Calculated properties

According to r²SCAN, Hf11Ru (space group Immm, No. 71) (-1.2% biaxial strain parallel to (010)) has a theoretical VBM–CBM gap of 0.00 eV.
At the PET-OMat-S (machine-learned potential) level, Ti2Bi (space group I4/mmm, No. 139) (under 8 GPa pressure) shows a volume of 19.0 Å³/atom.
At the r²SCAN level, In8N3As4P (space group P3m1, No. 156) shows a DOS within ~0.4 eV of E_F of 0.102 states/eV per atom.
At the r²SCAN level, ordered CrCo2Sn0.75Si0.25 (space group R-3m, No. 166) shows a ΔE_f of -0.03 eV atom⁻¹.
At the PET-OMat-S (machine-learned potential) level, HgMn2GeO6 (space group R3, No. 146) shows an arithmetic mean of the Voigt and Reuss shear moduli of 44.66 GPa, a Young's modulus (Voigt–Reuss–Hill average) of 120.2 GPa, a C11 of 248.1 GPa, a C12 of 111.8 GPa, a C13 of 85.48 GPa and a C33 of 155.2 GPa.
According to revTPSS, HP-clinoenstatite magnesium metasilicate has a median optical excitation energy of 12.68 eV.
At the LDA level, FePdCu2 (space group I-4m2, No. 119) shows a C12 of 185.9 GPa, a C13 of 173.7 GPa, a C33 of 259.7 GPa, a C44 of 99.51 GPa, a maximum site-projected spin moment of 2.802 Bohr magnetons and a magnetocrystalline anisotropy per atom (positive favours an easy axis over an easy plane) of -0.015 meV/atom.
According to GGA-PBEsol, ordered Hf0.5Ti2.5C2 (space group P3m1, No. 156) (under 8 GPa pressure) has a DOS within ~0.2 eV of E_F of 0.313 states/eV per atom.
According to PET-OMat-S (machine-learned potential), ordered CdS0.1Se0.1Te0.8 (space group C2/m, No. 12) has a volume of 27.8 Å³/atom.
According to SevenNet-0+D3(BJ) (machine-learned potential), CuAg2PCl6 (space group R3, No. 146) has a ΔE_f of -0.58 eV atom⁻¹.
According to PET-OMAD-S (machine-learned potential), Hg2Zn5S4Se3 (space group R3m) has a ΔE_f of -0.56 eV atom⁻¹.
At the r²SCAN level, Cs2InSb (space group P21/m) shows a volume of 49.7 Å³/atom.
Measurements on Nb3Au2 (I4/mmm) find a volume of 17.34 Å³/atom (diffraction). At the MS-B86bl level, Nb3Au2 (space group I4/mmm, No. 139) shows a volume of 17.4 Å³/atom.
At the BLYP level, Mn2NiMg3 (space group P4/mmm, No. 123) (remark: doubtful: it includes the strain energy of another functional's geometry) shows a ΔE_f of 0.07 eV atom⁻¹.
According to PET-OMAD-S (machine-learned potential), MgIn2P2 (space group P63/mmc, No. 194) has an arithmetic mean of the Voigt and Reuss shear moduli of 29.07 GPa, a Young's modulus (Voigt–Reuss–Hill average) of 75.00 GPa, a C11 of 104.6 GPa, a C12 of 37.88 GPa, a C13 of 35.15 GPa and a C33 of 110.0 GPa.
At the HSE06 level, BaP2HfO6 (space group R-3, No. 148) shows a theoretical VBM–CBM gap of 3.83 eV.
At the EAM (force field) level, Co3CuAl3 (space group R3m, No. 160) (remark: doubtful: it relaxed to a cell whose proportions differ from the given one's by over 8%) shows a B_0 of 88 GPa.
According to MN12-SX, NaSr4Ta3O12 (space group Im-3m, No. 229) has a theoretical minimum vertical band gap of 4.942 eV.
According to PET-OMat-S+D3(BJ) (machine-learned potential), Rb2LiAsF6 (space group Fm-3m, No. 225) (-3.6% strain along [001], no Poisson relaxation) has a strain energy per atom of 4.052 meV/atom and a uniaxial stress (tension positive) of -2.622 GPa.
At the r²SCAN level, ordered Sb2Se0.5Te2.5 (space group Imm2, No. 44) (under 3 GPa pressure) shows a longest Se bond length in the first coordination shell of 3.081 Å and a relative change in volume ΔV/V_0 of -5.713 %.
At the GGA-PBEsol level, PbHgTe2 (space group C2/m, No. 12) (C2/m-ordered) shows a ΔE_f of -0.18 eV atom⁻¹.
According to AK13, Fr2KInCl6 (space group Fm-3m, No. 225) (remark: doubtful) has a harmonic average of the effective mass of holes over crystal directions of 4.828 mₑ.
According to GGA-PBEsol, MoPt2S4Te2 (space group C2/m, No. 12) (remark: doubtful: it relaxed to a cell whose proportions differ from the given one's by over 8%) has a theoretical VBM–CBM gap of 0.00 eV.
According to HSE06, Sn3Pb5O8 (space group I4mm, No. 107) has an effective mass of electrons of 0.33 mₑ.